## Pt15Al4B (P4mm)
DFT-r2SCAN results
atomic volume: 15.2 Å³/atom

## SnPdSrF (P4/nmm, tetragonal)
DFT-r2SCAN results
atomic volume: 21.4 Å³/atom

## Li4Mg2AlSi (R-3m)
DFT-HSE06 results
atomic volume: 17.0 Å³/atom

## ThLa2N3Cl (R3m, rhombohedral)
r2SCANh results
atomic volume: 20.3 Å³/atom

## Mn2CeSi2 (I4/mmm, tetragonal)
DFT-r2SCAN results
atomic volume: 17.8 Å³/atom

## SrLu2Ga2O7 (I4/mmm)
DFT-r2SCAN results
atomic volume: 11.6 Å³/atom

## TiVC2 (R-3m)
DFT-PBE results
atomic volume: 9.5 Å³/atom

## AlTm2Si2 (Immm, orthorhombic)
DFT-PBE results
atomic volume: 19.6 Å³/atom
expt.: volume 19.32 Å³/atom (diffraction)

## Tl4RbBr2Cl3 (Immm, orthorhombic)
HSEsol results
atomic volume: 34.1 Å³/atom

## Ni2KO4 (R-3m, rhombohedral)
r2SCAN+U results
atomic volume: 12.5 Å³/atom

## Gd2Th5O13 (P1)
DFT-r2SCAN results
atomic volume: 15.1 Å³/atom

## NdLiSe2 (I41/amd, tetragonal)
r2SCAN+rVV10 results
atomic volume: 25.1 Å³/atom